First-principles data

V3Ru2 (P4/mmm), under biaxial strain of -1% in the (110) plane | DFT-PBEsol | atomic volume: 12.9 Å3/atom
Sc4SbTe3 (P2/c) | hybrid DFT (HSE06) (remark: doubtful: it includes the strain energy of another functional's geometry) | ΔHf: -1.23 eV atom⁻¹
Hf2Mo3Fe (R-3m) | SevenNet-l3i5 (machine-learned potential) | incompressibility: 179 GPa
La2AgAuSn4 (Amm2) | DFT-PBEsol | atomic volume: 24.9 Å3/atom
NbCo2 (C2/m) | DFT-PBEsol | density of states within about 0.2 eV of the Fermi energy: 0.914 states/eV per atom | spin polarization P close to the Fermi level: -8.21 % | polycrystalline shear modulus in the Voigt-Reuss-Hill approximation: 96.99 GPa | aggregate Young's modulus Y (VRH): 256.7 GPa | largest on-site spin moment: 0.161 μ_B | Voigt-Reuss-Hill Poisson ratio ν_VRH: 0.324 [observed: NbCo2 (Fd-3m): Young's modulus = 290 GPa (nanoindentation)]
Hf4MoSi3C8 (P3m1) | PET-OMat-S (machine-learned potential) | atomic volume: 13.6 Å3/atom
LaHfPO6 (P312) | MACE-MPA-0 (machine-learned potential) | atomic volume: 12.8 Å3/atom
krypton (Kr) (P6_3/mmc), pressure: 4 GPa | r²SCAN+rVV10 | calculated band gap Eg: 8.37 eV [observed: Kr (solid, Fm-3m) at ambient pressure: band gap = 11.7 eV (from Wannier series limit, n=2 and 3 lines, optical exciton series)]
Co5Al4 (I4/mmm) | mBEEF (remark: doubtful) | magnetic moment per atom: 0.50 μ_B/atom
PdSBr (C2/m), under biaxial strain of -1.5% in the (001) plane | rev-vdW-DF2 | E(ε) − E(0): 2.700 meV per atom | average in-plane normal stress (+ tensile, − compressive): -1.214 GPa
MgTiBr6 (R-3) | WC (remark: doubtful) | me*: 1.99 m₀
TiVPt14 (Imm2) | DFT (r2SCAN) | atomic volume: 15.2 Å3/atom